First-principles data

AlNaAsH (P6_3mc) (at 6 GPa) was studied in r²SCAN (remark: without LO-TO splitting), where its highest Γ-point phonon frequency equals 1779 cm⁻¹.
InCu4Lu (F-43m) (biaxial ε_∥ = +2.4%, (001) plane) was studied in r²SCAN (remark: without LO-TO splitting), where its highest Γ-point phonon frequency equals 266 cm⁻¹.
Nb2CaO5 (Pmmn) was studied in r²SCAN (remark: without LO-TO splitting), where its highest Γ-point phonon frequency equals 823 cm⁻¹.
Within r²SCAN, PbSr4Se5 (I4/m) (fixed Sr4PbS5 cell) (remark: without LO-TO splitting) is found to have a highest Γ-point phonon frequency of 185 cm⁻¹.
Within PET-OMat-S (machine-learned potential), HfTaCSb (P-6m2) (remark: without LO-TO splitting) is found to have a highest Γ-point phonon frequency of 584 cm⁻¹.
Within r²SCAN, CsBr (P63/mmc) (on the lattice of CsI) (remark: without LO-TO splitting) is found to have a highest Γ-point phonon frequency of 66 cm⁻¹. As measured, unstrained CsBr (Pm-3m) has a highest zone-centre phonon of 76.39 cm⁻¹ (measured phonon dispersion).
FeLaSr2O6 (Fm-3m) was studied in r²SCAN (remark: not the ground state; without LO-TO splitting), where its highest Γ-point phonon frequency equals 759 cm⁻¹.
AuCNS (R3m) was studied in GGA-PBEsol (remark: without LO-TO splitting), where its highest Γ-point phonon frequency equals 2179 cm⁻¹.
Cu2HfLa (P4/mmm) (fixed LaHfRh2 cell) was studied in GGA-PBEsol (remark: without LO-TO splitting), where its highest Γ-point phonon frequency equals 159 cm⁻¹.
Within HSE, TaNi (P4/mmm) (remark: without LO-TO splitting) is found to have a highest Γ-point phonon frequency of 218 cm⁻¹.
Within r²SCAN, Al2In3PSb4 (R3m) (biaxial ε_∥ = +1%, (0001) plane) (remark: without LO-TO splitting) is found to have a highest Γ-point phonon frequency of 414 cm⁻¹.
ZnCd4S5 (I-4m2) was studied in GGA-PBEsol (remark: without LO-TO splitting), where its highest Γ-point phonon frequency equals 300 cm⁻¹.
Ga2Cu2Se3Te (C2) ([100], [010] shear strain component = +1.2%) was studied in GGA-PBEsol (remark: without LO-TO splitting), where its highest Γ-point phonon frequency equals 238 cm⁻¹.
Within HSE, K4Cu4SeS3 (Imm2) (-2.4% biaxial strain in the (010) plane) (remark: without LO-TO splitting) is found to have a highest Γ-point phonon frequency of 339 cm⁻¹.
Within GGA-PBEsol, Z-phase CrTaN (biaxial ε_∥ = -1.5%, (001) plane) (remark: without LO-TO splitting) is found to have a highest Γ-point phonon frequency of 641 cm⁻¹.
Nb4Ta3 (I4/mmm) (biaxial ε_∥ = -0.8%, (001) plane) was studied in r²SCAN (remark: without LO-TO splitting), where its highest Γ-point phonon frequency equals 202 cm⁻¹.
IrZn3 (I4/mmm) was studied in PET-OMAD-S (machine-learned potential) (remark: without LO-TO splitting), where its highest Γ-point phonon frequency equals 210 cm⁻¹.
Within HSE, Al2CuPt2 (P3m1) (remark: without LO-TO splitting) is found to have a highest Γ-point phonon frequency of 351 cm⁻¹.
Within PET-MAD-S 1.6 (machine-learned potential), InHg2AgSe4 (I-42m) (remark: without LO-TO splitting) is found to have a highest Γ-point phonon frequency of 197 cm⁻¹.
SnCuRhTi (F-43m) was studied in DFT-LDA (remark: without LO-TO splitting), where its highest Γ-point phonon frequency equals 213 cm⁻¹.
Within MACE-MPA-0 (machine-learned potential), Ni4ZrMg (F-43m) (remark: without LO-TO splitting) is found to have a highest Γ-point phonon frequency of 288 cm⁻¹.
Within r²SCAN, Sn2SrBaN4 (I-4) (-1% uniaxial deformation along [110]) (remark: without LO-TO splitting) is found to have a highest Γ-point phonon frequency of 677 cm⁻¹.
Within r²SCAN, ZrCu2In (Fm-3m) (remark: without LO-TO splitting) is found to have a highest Γ-point phonon frequency of 192 cm⁻¹.
AlInScN3 (P3m1) was studied in GGA-PBEsol (remark: without LO-TO splitting), where its highest Γ-point phonon frequency equals 662 cm⁻¹.